Simulation summary

We ran PBEsol+DMFT on L21 MnNi₂Sb and found that its calculated electronic band gap is 0.00 eV.
We ran HSE06+D3(BJ) on yttrium indium selenide (YInSe₃) [P3m1, trigonal] and found that its calculated electronic band gap is 1.49 eV.
When Sc2InAlN4 [P2/m] is calculated with MN15-L, the calculated electronic band gap is 2.01 eV.
We ran HISS on rhombohedral BaTiO3 [R3m] and found that its calculated electronic band gap is 4.68 eV. As measured, BaTiO3 (P4mm) has a band gap of 3.2 eV.
When Cu2In2S3Te [C2] is calculated with HISS, the calculated electronic band gap is 1.72 eV.
We ran r2SCAN meta-GGA on SrSnP₂O₈ [P3̄, trigonal] and found that its calculated electronic band gap is 4.72 eV. Measurements on SrSnP2O8 (phase not stated) find an optical gap of 3.76 eV (UV absorption edge, UV-Vis absorption).
When copper aluminum telluride (CuAlTe₂) [P4̄m2, tetragonal] is calculated with rSCAN, the calculated electronic band gap is 1.11 eV. Experimentally, CuAlTe2 (I-42d) has a band gap of 2.06 eV (approximate).
We ran GGA-PBEsol on NaMnCl3 [R-3] and found that its calculated electronic band gap is 2.04 eV.